With HSE06, we obtain for Cs2 F5 Ga1 (space group #123) an E_form of -2.92 eV per atom. Experiment gives MgO (Fm-3m) a volume of 9.33 Å³/atom (diffraction). Calculations on magnesium monoxide with HSE06 yield a volume of 9.3 A^3/atom. With r²SCAN, we obtain for beryllium diazide (space group #122) a volume of 27.7 A^3/atom. When La2O3 (P-3m1) is measured, the density is 6.51 g/cm³ (approximate) and the cohesive energy is 6.98 eV per atom (atomization enthalpy at 298 K, from measured heats, thermochemical cycle). With r²SCAN, we obtain for hexagonal lanthanum(III) oxide (space group #164) a mass density of 6.59 g cm⁻³, a decomposition energy ΔEd (compound minus competing phases) of -448 meV atom⁻¹ and an E_coh of 6.96 eV per atom. With r2SCAN+rVV10, we obtain for Au4 Gd3 Mg1 (space group #229) an E_form of -0.73 eV per atom. Calculations on ordered NiSn₀.₂Si₀.₈ (space group #36) with r²SCAN yield a mass density of 6.69 g cm⁻³, an E_coh of 4.93 eV per atom and a density of states at the Fermi energy of 0.253 per eV per atom. With r2SCAN+rVV10, we obtain for K1 Ni2 Sb2 (space group #139) a volume of 22.4 A^3/atom. Calculations on dichromium pentafluoride (space group #15) with r2SCAN+rVV10 yield a magnetic moment per atom of 0.00 Bohr magnetons per atom.